First-principles data

crystal & symmetry & system & experimental value & method & remark & result \\
\hline
InAs2AlN4 & P-4m2 & - & - & PBEsol & - & D(E) averaged from about 0.2 eV below to about 0.2 eV above E_F 0.296 states/eV per atom \\
TaNbN2 & P3m1 & - & - & r²SCAN & - & formation energy -0.9 eV atom⁻¹ \\
FeB-type zirconium monosilicide & - & - & formation enthalpy = -37 kcal/mol (FeB type, 298 K) & PBEsol & - & formation energy -1.0 eV atom⁻¹ \\
SrNbO3 & Imma & at 5 GPa & SrNbO3 (Pnma) at ambient pressure: volume = 13.07 Å³/atom (diffraction) & PET-OMat-S (machine-learned potential) & - & cell volume per atom 13 Å3/atom \\
aluminum orthotantalate & Cmc2_1 & - & - & r²SCAN & - & formation energy -3.0 eV atom⁻¹ \\
Ga2TeSe & R3m & biaxially strained by -0.5% in the (0001) plane & GaTe0.5Se0.5 (alloy, monoclinic, C2/m): band gap = 1.8 eV (nanostructure, photoluminescence) & HSE06@PBE & doubtful: the step to a band edge, which was taken from another method's bands, may not hold here & computed band gap 0.8 eV \\
GaAl2N3 & I-4m2 & - & - & PBEsol & without LO-TO splitting & highest Γ-point phonon frequency 765 cm⁻¹ \\
RuAsI & P-6m2 & - & - & rev-vdW-DF2 & - & cell volume per atom 23 Å3/atom \\